[DFT-PBEsol] B2 Mo₀.₅W₀.₅ (Pm-3m, cubic): density = 14.97 g/cc, average nearest-neighbor distance = 2.722 Å, avg. distance from Mo to its 8 NNs = 2.722 Å, avg. distance from W to its 8 NNs = 2.722 Å
[DFT-PBEsol] zincblende beryllium selenide (F-43m, cubic), -0.75% biaxial strain in the (001) plane: density = 4.384 g/cc, average nearest-neighbor distance = 2.212 Å, min. Se–1NN distance = 2.212 Å, maximum first-shell Se–neighbour separation r_max = 2.212 Å, relative change in the (001) interplanar spacing = 0.615 % [lab value: unstrained BeSe (zincblende, F-43m): density = 4.32 g/cm³ (calculated density)]
[DFT-PBEsol] MgCNi₃ (Pm-3m, cubic), +1% biaxial strain in the (001) plane: density = 6.482 g/cc, average nearest-neighbor distance = 2.046 Å, min. C–1NN distance = 1.874 Å, maximum first-shell C–neighbour separation r_max = 1.905 Å, relative change in the (001) interplanar spacing = -0.625 %
[DFT-PBEsol] TiAgAl (I4mm, tetragonal): density = 6.348 g/cc, average nearest-neighbor distance = 2.740 Å, lattice parameter a = 2.883 Å, unit-cell edge length c = 11.50 Å, average Ag-site bond length (12 nearest neighbors) = 2.850 Å
[DFT-PBEsol] ZrCd₂Al (Fm-3m, cubic): density = 7.268 g/cc, average nearest-neighbor distance = 2.942 Å, lattice parameter a = 6.793 Å, average Cd-site bond length (8 nearest neighbors) = 2.942 Å
[DFT-PBEsol] TaNbCN (P3m1, trigonal): density = 11.23 g/cc, average nearest-neighbor distance = 2.231 Å, lattice parameter a = 2.994 Å, unit-cell edge length c = 5.709 Å, average Nb-site bond length (6 nearest neighbors) = 2.257 Å
[DFT-PBEsol] MgGeSe₃ (R-3, rhombohedral): density = 4.984 g/cc, average nearest-neighbor distance = 2.566 Å, lattice parameter a = 6.552 Å, unit-cell edge length c = 17.95 Å, average Se-site bond length (4 nearest neighbors) = 2.634 Å
[DFT-PBEsol] Ca3NSb (Pm-3m): density = 3.818 g/cc, average nearest-neighbor distance = 2.605 Å, lattice parameter a = 4.811 Å, average Sb-site bond length (12 nearest neighbors) = 3.402 Å [lab value: a = 4.854 Å (diffraction)]
[DFT-PBEsol] rocksalt barium telluride, +1% biaxial strain in the (001) plane: density = 5.155 g/cc, average nearest-neighbor distance = 3.466 Å, min. Ba–1NN distance = 3.466 Å, maximum first-shell Ba–neighbour separation r_max = 3.509 Å, relative change in the (001) interplanar spacing = -0.220 % [lab value: unstrained BaTe (Fm-3m): density = 5.13 g/cm³ (298 K)]
[DFT-PBEsol] CaLa (P4/mmm, tetragonal): density = 4.010 g/cc, average nearest-neighbor distance = 3.628 Å, avg. distance from Ca to its 12 NNs = 3.749 Å, avg. distance from La to its 12 NNs = 3.749 Å
[DFT-PBEsol] InGaAlSb3 (Imm2): density = 5.189 g/cc, average nearest-neighbor distance = 2.692 Å, lattice parameter a = 4.430 Å, cell length b = 4.437 Å, unit-cell edge length c = 18.78 Å, average Sb-site bond length (4 nearest neighbors) = 2.715 Å
[DFT-PBEsol] hcp Mg (P63/mmc): density = 1.792 g/cc, average nearest-neighbor distance = 3.159 Å, lattice parameter a = 3.182 Å, unit-cell edge length c = 5.139 Å, average Mg-site bond length (12 nearest neighbors) = 3.170 Å [lab value: density = 1.738 g/cm³ (at STP), a = 3.209, c = 5.21 Å (hcp, 298 K)]